Computed values

tetragonal CoCaAsH (#129); r2SCAN; formation energy: -0.7 eV/atom
rhombohedral Dy$_{2}$GeTe (#166); PBE; formation energy: -1.2 eV/atom
β-CrRbCl$_{3}$; r2SCAN+U; density: 2.99 g/cm³; energy above competing phases: -8 meV/atom
CoPt2Se4 (Fd-3m); r2SCAN; largest atomic moment: 1.71 μB; magnetisation: 0.00 T; size of the spin polarisation at Fermi level: 0.0 %; lead of parallel spins over the best other order: -24 meV per magnetic atom
tetragonal Nb$_{2}$BaP$_{2}$ (#139); r2SCAN; density: 5.72 g/cm³; energy above competing phases: 80 meV/atom; cohesive energy: 5.34 eV/atom; states at Fermi level: 0.42 per eV per atom
monoclinic BaB$_{2}$O$_{3}$F$_{2}$ (#4); r2SCAN; net magnetic moment: 0.0 μB/atom
monoclinic Mo$_{2}$FeMgO$_{8}$ (#12); r2SCAN+U; formation energy: -2.1 eV/atom
monoclinic In$_{2}$ZnAt$_{4}$ (#4); r2SCAN+rVV10; net magnetic moment: 0.0 μB/atom
Li2Ca6N9 (P-3m1); PBE; volume: 15 Å³/atom
LiV2O4 (Fd-3m); r2SCAN; volume: 10 Å³/atom; vs measured: volume 10.00 Å³/atom (295 K, diffraction)
ZrNb2B6 (P6/mmm); PBE; volume: 10 Å³/atom
Cs34Sr7S24 (P1); HSE06; calculated least direct gap: 2.95 eV
DyInS3 (R32); r2SCAN+rVV10; density: 5.26 g/cm³; energy above competing phases: 72 meV/atom
rhombohedral TaHgS$_{2}$ (#166); r2SCAN+D3; density: 8.63 g/cm³; energy above competing phases: 34 meV/atom; states at Fermi level: 0.41 per eV per atom
KLi(OH)2·H2O (Cc); r2SCAN+rVV10; density: 2.01 g/cm³; energy above competing phases: 42 meV/atom; cohesive energy: 3.67 eV/atom
trigonal Zn$_{2}$BaKGe$_{2}$ (#164); r2SCAN; density: 4.54 g/cm³; energy above competing phases: 77 meV/atom; states at Fermi level: 0.58 per eV per atom